At the HSE level, Li2MgBr4 (Cmmm, orthorhombic) (ε_[010] = -0.8%, uniaxial) shows a longest distance from Br to its first shell of neighbours of 2.755 Å and a mean transverse strain of 0.223 %.
According to SevenNet-l3i5 (machine-learned potential), Sb2TeO6 (Ccce, orthorhombic) (remark: without LO-TO splitting) has a top optical phonon of 700 cm⁻¹.
At the HSE level, a two-dimensional crystal of ordered SnSe0.75Te0.25 shows a computed smallest direct gap of 0.974 eV and a hole mass (harmonic mean over directions) of 0.082 m_e.
At the HSE06+BSE level, Rb4F3Br (Pmmm, orthorhombic) (with the lattice vectors of Cs4F3Br) shows a binding energy of the lowest direct exciton of 1.564 eV, an energy of the lowest bright exciton of 3.764 eV and a refractive index at 589 nm with excitons of 1.579.
According to vdW-DF2, Ca2AlNbO6 (Fm-3m, cubic) has a lowest optical phonon at the zone centre (negative if imaginary) of -197.8 cm⁻¹.
At the r2SCAN+D3(BJ)-ATM level, Pt3Si (C2/m) shows a volume of 14.8 Å³ per atom.
According to vdW-DF-cx, ZrTa3Si3Ge (Pm, monoclinic) has an energy of formation of -0.46 eV per atom.
According to LDA, PtTl2F6 (P-3m1, trigonal) has a lowest optical phonon at the zone centre (negative if imaginary) of 54.50 cm⁻¹.
According to HSE, Lu3O4I (P4/mmm, tetragonal) has a computed smallest direct gap of 2.563 eV.
According to HSE, CdZn2Bi2 (P-3m1, trigonal) (remark: doubtful: it includes the strain energy of another functional's geometry) has an energy of formation of 0.08 eV per atom.
According to HSE03, SnTeSe4 (C2/m, monoclinic) has a mean electron mass of 0.30 electron masses.
At the HSE level, Li2Lu2Pd2PbSi (R3m, rhombohedral) shows a computed smallest direct gap of 1.039 eV and a hole mass (harmonic mean over directions) of 0.179 m_e.
At the evGW@r2SCAN level, beta-InSe (P63/mmc) shows a computed smallest direct gap of 1.559 eV. Experiment gives it a band gap of 1.28 eV.
At the HSE level, KMgBiI6 (P312, trigonal) shows an energy of formation of -1.06 eV per atom.
At the HSE06+D3 level, MgIn2S4 (R-3m, rhombohedral) shows an elastic constant C33 of 32.68 GPa, an elastic constant C44 of 8.80 GPa and a Poisson's ratio (Hill average) of 0.270.
According to r²SCAN, AuCuIn2Bi4 (P3m1, trigonal) (-1% (0001) biaxial strain) has a lattice constant a of 4.483 Å, a lattice constant c of 12.55 Å, a density of 10.08 g/cm³, a mean distance to the nearest neighbour of 2.926 Å, a shortest distance from In to its first shell of neighbours of 2.958 Å and a longest distance from In to its first shell of neighbours of 3.524 Å.